First-principles data

tetragonal CrIr₂Ni [I4̄m2] | DFT-PBEsol | electronic density of states near the Fermi level (within about 0.4 eV) 1.238 states/eV per atom | largest local spin magnetic moment μ_spin 1.499 Bohr magnetons
monoclinic Tl₂CuMnCl₆ [C2/m], spins 120° spiral | DFT (LDA) | electronic density of states near the Fermi level (within about 0.4 eV) 0.165 states/eV per atom | largest local spin magnetic moment μ_spin 3.553 Bohr magnetons
monoclinic Zr₂SnTiTe₈ [C2/m], +3% biaxial strain in the (001) plane, other dimensions held | r2SCAN+D3(BJ) | electronic density of states near the Fermi level (within about 0.4 eV) 0.395 states/eV per atom | mean in-plane normal stress in the tension-positive convention 2.272 GPa
orthorhombic Sc₃CoAg₂ [Cmmm], +2.4% biaxial strain in the (001) plane | DFT (LDA) | electronic density of states near the Fermi level (within about 0.4 eV) 0.776 states/eV per atom | strain energy 8.384 meV/atom | mean in-plane normal stress in the tension-positive convention 3.227 GPa
monoclinic NiPtTe₁₀ [C2/m], +2% biaxial strain in the (001) plane | BEEF-vdW | electronic density of states near the Fermi level (within about 0.4 eV) 0.449 states/eV per atom
rhombohedral In₅AlN₄P₂ [R3] | revTPSS | electronic density of states near the Fermi level (within about 0.4 eV) 0.104 states/eV per atom
tetragonal Zr₆CuAuAl₄ [I4/mmm] | DFT (r2SCAN) | electronic density of states near the Fermi level (within about 0.4 eV) 0.677 states/eV per atom | Voigt–Reuss–Hill shear modulus 54.52 GPa | VRH Young's modulus 141.2 GPa | elastic tensor component C11 167.9 GPa | elastic tensor component C12 76.13 GPa | elastic tensor component C13 94.23 GPa
trigonal CuMoF₆ [P3] | DFT-PBEsol (remark: doubtful) | electronic density of states near the Fermi level (within about 0.4 eV) 0.498 states/eV per atom | spin polarization around the Fermi energy 93.47 % | largest local spin magnetic moment μ_spin 1.726 Bohr magnetons | energy relative to the R3̄ ordering 87.39 meV/atom
tetragonal Ti₂TaNbCo₁₂ [P4/mmm], +0.8% uniaxial strain along [100] | MS1 | electronic density of states near the Fermi level (within about 0.4 eV) 0.639 states/eV per atom
NiPdAuZn3 [I4/mmm], -1.5% biaxial strain in the (110) plane | DFT-PBEsol | electronic density of states near the Fermi level (within about 0.4 eV) 0.321 states/eV per atom | strain energy 3.019 meV/atom | mean in-plane normal stress in the tension-positive convention -2.563 GPa
tetragonal Pd₃PtCu₄ [P4/mmm], P4/mmm order with 33% unlike pairs | vdW-DF-cx | electronic density of states near the Fermi level (within about 0.4 eV) 1.111 states/eV per atom
orthorhombic Au₂In [Pnma], on the lattice of Pd2In | DFT (r2SCAN) | electronic density of states near the Fermi level (within about 0.4 eV) 0.244 states/eV per atom
tetragonal Zn₇CuO₈ [P4/mmm], +2% biaxial strain in the (110) plane | r2SCAN+rVV10 | electronic density of states near the Fermi level (within about 0.4 eV) 0.076 states/eV per atom | spin polarization around the Fermi energy -79.63 % | largest local spin magnetic moment μ_spin 0.641 Bohr magnetons
tetragonal Sc₄Ru₃Pd [I4/mmm] | DFT (LDA) | electronic density of states near the Fermi level (within about 0.4 eV) 0.612 states/eV per atom
monoclinic Fe₂Ir₃ [C2/m], spins up-up-down | DFT (LDA) | electronic density of states near the Fermi level (within about 0.4 eV) 1.215 states/eV per atom | spin polarization around the Fermi energy -3.66 % | largest local spin magnetic moment μ_spin 2.012 Bohr magnetons
orthorhombic ZrAuSb [Pnma] | DFT (r2SCAN) | electronic density of states near the Fermi level (within about 0.4 eV) 0.406 states/eV per atom
monoclinic BaSr₂Ag₃O₆ [C2/m] | SOGGA | electronic density of states near the Fermi level (within about 0.4 eV) 0.170 states/eV per atom
tetragonal PdAuAl₂ [P4/mmm] | hybrid DFT (HSE06) | electronic density of states near the Fermi level (within about 0.4 eV) 0.190 states/eV per atom
tetragonal FePt₂ [I4₁/amd], spins ferromagnetic | DFT (r2SCAN) | electronic density of states near the Fermi level (within about 0.4 eV) 0.642 states/eV per atom | spin polarization around the Fermi energy -37.47 % | largest local spin magnetic moment μ_spin 3.415 Bohr magnetons
rhombohedral Mg₃IrO₆ [R3̄] | DFT-PBEsol | electronic density of states near the Fermi level (within about 0.4 eV) 0.618 states/eV per atom
monoclinic Nb₃VSe₁₀ [Pm] | DFT (LDA) | electronic density of states near the Fermi level (within about 0.4 eV) 0.267 states/eV per atom
MgV2O4 [Cmcm], spins alternating (010) planes | BEEF-vdW | electronic density of states near the Fermi level (within about 0.4 eV) 0.609 states/eV per atom | largest local spin magnetic moment μ_spin 1.633 Bohr magnetons; vs experiment: MgV2O4 (tetragonally distorted spinel, I-4m2): ordered moment = 0.47 μB (for V, neutron diffraction)
orthorhombic WSn₂ [Fddd] | optB88-vdW (remark: doubtful: the average over energy may be far from the value at the Fermi level itself, and can even change the other way) | electronic density of states near the Fermi level (within about 0.4 eV) 0.454 states/eV per atom
tetragonal Pt₆CuSb [P4/mmm], P4/mmm order with 67% unlike pairs | DFT (r2SCAN) (remark: doubtful) | electronic density of states near the Fermi level (within about 0.4 eV) 0.720 states/eV per atom | energy relative to the Fm3̄m ordering -5.422 meV/atom